First-principles data

* AlTe (R3m), P = 8 GPa: PET-MAD-S 1.6+D3(BJ) (machine-learned potential) orientation-averaged phonon thermal conductivity at 300 K 10.61 W/mK, lattice thermal conductivity κ⊥ (normal to c) at 300 K 11.40 W/mK, c-axis κ_lat at 300 K 9.038 W/mK, average κL at 300 K (isotopically pure) 11.15 W/mK
* LiLuC (F-43m): r²SCAN orientation-averaged phonon thermal conductivity at 300 K 31.76 W/mK, average κL at 300 K (isotopically pure) 32.03 W/mK
* InAl2P3 (I-4m2), +3% uniaxial strain along [001]: PET-OMat-S (machine-learned potential) orientation-averaged phonon thermal conductivity at 300 K 28.98 W/mK, lattice thermal conductivity κ⊥ (normal to c) at 300 K 33.96 W/mK, average κL at 300 K (isotopically pure) 29.04 W/mK
* ordered Cd0.5Hg0.5S (P3m1), 3/3 superlattice: GGA-PBEsol orientation-averaged phonon thermal conductivity at 300 K 2.163 W/mK, lattice thermal conductivity κ⊥ (normal to c) at 300 K 2.541 W/mK, average κL at 300 K (isotopically pure) 2.207 W/mK
* BaMg2P2 (I4/mmm): PET-MAD-S 1.6 (machine-learned potential) orientation-averaged phonon thermal conductivity at 300 K 3.857 W/mK, lattice thermal conductivity κ⊥ (normal to c) at 300 K 5.009 W/mK, c-axis κ_lat at 300 K 1.551 W/mK, average κL at 300 K (isotopically pure) 3.979 W/mK
* Mg3ZnO4 (C2/m), +0.75% biaxial strain in the (100) plane: r²SCAN orientation-averaged phonon thermal conductivity at 300 K 14.09 W/mK, average κL at 300 K (isotopically pure) 14.60 W/mK
* HfSiO4 (I41/amd): PET-OMAD-S (machine-learned potential) orientation-averaged phonon thermal conductivity at 300 K 19.59 W/mK, lattice thermal conductivity κ⊥ (normal to c) at 300 K 18.14 W/mK, c-axis κ_lat at 300 K 22.51 W/mK, average κL at 300 K (isotopically pure) 19.73 W/mK; vs experimental value: thermal conductivity 11 W/(m K) (polycrystal, 295 K)
* Ba2SrMg6N6 (P-31m): PET-OMat-S+D3(BJ) (machine-learned potential) orientation-averaged phonon thermal conductivity at 300 K 4.642 W/mK, lattice thermal conductivity κ⊥ (normal to c) at 300 K 5.419 W/mK, c-axis κ_lat at 300 K 3.089 W/mK, average κL at 300 K (isotopically pure) 4.699 W/mK
* theta-Al2O3: PET-OMAD-S (machine-learned potential) orientation-averaged phonon thermal conductivity at 300 K 34.68 W/mK, average κL at 300 K (isotopically pure) 34.74 W/mK; vs experimental value: Al2O3 (R-3c): thermal conductivity 29 W/(m K) (density 3800 kg/m3)
* cadmoselite (CdSe), [1-100]–[0001] shear strain: +3.38%: GGA-PBEsol (remark: doubtful) orientation-averaged phonon thermal conductivity at 300 K 7.054 W/mK, average κL at 300 K (isotopically pure) 7.230 W/mK; vs experimental value: unstrained CdSe (wurtzite, P63mc): thermal conductivity 6.2 W/(m K) (single crystal)
* ordered Ga0.25Al0.75N (C2/m): PET-OMat-S (machine-learned potential) orientation-averaged phonon thermal conductivity at 300 K 18.69 W/mK, average κL at 300 K (isotopically pure) 18.79 W/mK
* SiSe2 (I-42d): PET-OMAD-S+D3(BJ) (machine-learned potential) (remark: doubtful: it relaxed to a cell whose proportions differ from the given one's by over 8%) orientation-averaged phonon thermal conductivity at 300 K 4.070 W/mK, lattice thermal conductivity κ⊥ (normal to c) at 300 K 3.535 W/mK, c-axis κ_lat at 300 K 5.139 W/mK, average κL at 300 K (isotopically pure) 4.223 W/mK
* B3N2As (I-4m2): PET-MAD-S 1.6 (machine-learned potential) orientation-averaged phonon thermal conductivity at 300 K 62.42 W/mK, lattice thermal conductivity κ⊥ (normal to c) at 300 K 76.16 W/mK, average κL at 300 K (isotopically pure) 64.66 W/mK
* ordered Cd0.5Hg0.5Se (P3m1), 2/2 superlattice: PET-OMAD-S (machine-learned potential) orientation-averaged phonon thermal conductivity at 300 K 0.922 W/mK, lattice thermal conductivity κ⊥ (normal to c) at 300 K 1.010 W/mK, c-axis κ_lat at 300 K 0.745 W/mK, average κL at 300 K (isotopically pure) 0.926 W/mK
* HgTe (F-43m): GGA-PBEsol (remark: doubtful) orientation-averaged phonon thermal conductivity at 300 K 2.247 W/mK, average κL at 300 K (isotopically pure) 2.257 W/mK; vs experimental value: thermal conductivity 0.02 W/(cm K)
* ordered Ga0.4Al0.6N (R3m), under biaxial strain of -1.2% in the (0001) plane: PET-OMAD-S (machine-learned potential) orientation-averaged phonon thermal conductivity at 300 K 130.5 W/mK, lattice thermal conductivity κ⊥ (normal to c) at 300 K 158.3 W/mK, average κL at 300 K (isotopically pure) 139.5 W/mK
* MgZn2O3 (P31m): PET-OMAD-S (machine-learned potential) orientation-averaged phonon thermal conductivity at 300 K 23.96 W/mK, lattice thermal conductivity κ⊥ (normal to c) at 300 K 23.22 W/mK, c-axis κ_lat at 300 K 25.43 W/mK, average κL at 300 K (isotopically pure) 25.61 W/mK
* Al6N5P (P31m), under biaxial strain of -2.4% in the (0001) plane: PET-OMAD-S (machine-learned potential) orientation-averaged phonon thermal conductivity at 300 K 77.03 W/mK, lattice thermal conductivity κ⊥ (normal to c) at 300 K 74.31 W/mK, c-axis κ_lat at 300 K 82.45 W/mK, average κL at 300 K (isotopically pure) 77.06 W/mK
* NaLuO2 (I41/amd): PET-OMat-S (machine-learned potential) orientation-averaged phonon thermal conductivity at 300 K 8.231 W/mK, lattice thermal conductivity κ⊥ (normal to c) at 300 K 8.889 W/mK, c-axis κ_lat at 300 K 6.914 W/mK, average κL at 300 K (isotopically pure) 8.233 W/mK
* AgGaGeO4 (I-4): GGA-PBEsol (remark: doubtful) orientation-averaged phonon thermal conductivity at 300 K 1.891 W/mK, c-axis κ_lat at 300 K 1.801 W/mK, average κL at 300 K (isotopically pure) 1.895 W/mK
* BaSe3 (P-421m), P = 1 GPa: PET-MAD-S 1.6 (machine-learned potential) orientation-averaged phonon thermal conductivity at 300 K 1.141 W/mK, lattice thermal conductivity κ⊥ (normal to c) at 300 K 1.142 W/mK, c-axis κ_lat at 300 K 1.137 W/mK, average κL at 300 K (isotopically pure) 1.147 W/mK; vs experimental value: BaSe3 (P-421m) at ambient pressure: thermal conductivity 1.07 W/(m K) (polycrystal, 295 K, total thermal conductivity of a semiconductor)
* wurtzite CdTe (P63mc): PET-MAD-S 1.6 (machine-learned potential) orientation-averaged phonon thermal conductivity at 300 K 4.798 W/mK, lattice thermal conductivity κ⊥ (normal to c) at 300 K 4.535 W/mK, c-axis κ_lat at 300 K 5.324 W/mK, average κL at 300 K (isotopically pure) 4.869 W/mK; vs experimental value: CdTe (F-43m): thermal conductivity 7.5 W/(m K) (300 K); CdTe (cubic, F-43m): thermal conductivity 6.3 W/(m K) (300 K)
* GeO (P213): PET-OMat-S (machine-learned potential) orientation-averaged phonon thermal conductivity at 300 K 5.392 W/mK, average κL at 300 K (isotopically pure) 5.475 W/mK
* LiTaRuGe (F-43m): r²SCAN orientation-averaged phonon thermal conductivity at 300 K 21.56 W/mK, average κL at 300 K (isotopically pure) 23.86 W/mK
* RbZnP (P4/nmm): GGA-PBEsol orientation-averaged phonon thermal conductivity at 300 K 3.629 W/mK, lattice thermal conductivity κ⊥ (normal to c) at 300 K 4.702 W/mK, c-axis κ_lat at 300 K 1.481 W/mK, average κL at 300 K (isotopically pure) 3.689 W/mK
* B3NP2 (Imm2), uniaxial strain ε = +1.2% along [001]: PET-OMAD-S (machine-learned potential) orientation-averaged phonon thermal conductivity at 300 K 132.4 W/mK, average κL at 300 K (isotopically pure) 138.8 W/mK
* ordered LiMg0.5Zn0.5N (R3m): r²SCAN orientation-averaged phonon thermal conductivity at 300 K 8.924 W/mK, lattice thermal conductivity κ⊥ (normal to c) at 300 K 8.861 W/mK, c-axis κ_lat at 300 K 9.049 W/mK, average κL at 300 K (isotopically pure) 9.180 W/mK
* ordered Hg0.5Cd0.5Te (Pmc21): PET-OMat-S (machine-learned potential) orientation-averaged phonon thermal conductivity at 300 K 1.135 W/mK, average κL at 300 K (isotopically pure) 1.138 W/mK
* RbNaLi2S2 (P4mm): r²SCAN orientation-averaged phonon thermal conductivity at 300 K 2.071 W/mK, lattice thermal conductivity κ⊥ (normal to c) at 300 K 2.491 W/mK, c-axis κ_lat at 300 K 1.230 W/mK, average κL at 300 K (isotopically pure) 2.084 W/mK
* ordered Cd0.75Zn0.25S (P-43m), P = 3 GPa: PET-OMat-S (machine-learned potential) orientation-averaged phonon thermal conductivity at 300 K 9.844 W/mK, average κL at 300 K (isotopically pure) 10.38 W/mK
* Sc2InAl3N6 (P-3m1), under biaxial strain of +1.6% in the (0001) plane: PET-OMAD-S (machine-learned potential) orientation-averaged phonon thermal conductivity at 300 K 8.579 W/mK, lattice thermal conductivity κ⊥ (normal to c) at 300 K 8.852 W/mK, c-axis κ_lat at 300 K 8.032 W/mK, average κL at 300 K (isotopically pure) 8.582 W/mK
* MgCN2 (R-3m), under biaxial strain of +1% in the (11-20) plane: PET-MAD-S 1.6 (machine-learned potential) orientation-averaged phonon thermal conductivity at 300 K 20.96 W/mK, lattice thermal conductivity κ⊥ (normal to c) at 300 K 19.56 W/mK, c-axis κ_lat at 300 K 23.75 W/mK, average κL at 300 K (isotopically pure) 21.70 W/mK